Crystal  Symmetry  Theory  Theoretical E_gap [eV]  experiment
ReP  P213  GGA-PBE  0.51  -
Li3Eu3SbAs2  P-62m, hexagonal  GGA-PBE  0.00  -
Cs2ReOF4  P4/mmm, tetragonal  GGA-PBE  0.67  -
cesium cadmium tribromide  P63/mmc, hexagonal  HSE  4.12  optical gap = 4.1 eV (experimental value quoted from earlier work)
defect chalcopyrite zinc gallium sulfide  -  an optimally tuned hybrid with spin-orbit coupling  4.16  -
CsLuS2  R-3m  an optimally tuned hybrid with spin-orbit coupling  3.64  -
RbAlGe2O6  Cmcm, orthorhombic  HSE  5.89  -
TlAgCdSe2  P21/c  HSE  1.07  -
PbThF6  P-6, hexagonal  HSE  7.06  -
CoPd4Be5  P4/mmm, tetragonal  r²SCAN  0.00  -
sodium lithium carbonate  P1, triclinic  DD-r2SCANH  9.57  -
ZrAl4C4  R-3m, rhombohedral  r²SCAN  0.14  -
Ni8Pd4Te5  I4/m  r²SCAN  0.00  -
Rb3RuO4  I-42m  r²SCAN  0.94  -
SrAgSF  P4/nmm  r2SCANh  2.33  -
PbSnO2  Imma, orthorhombic  r2SCAN+rVV10  0.62  -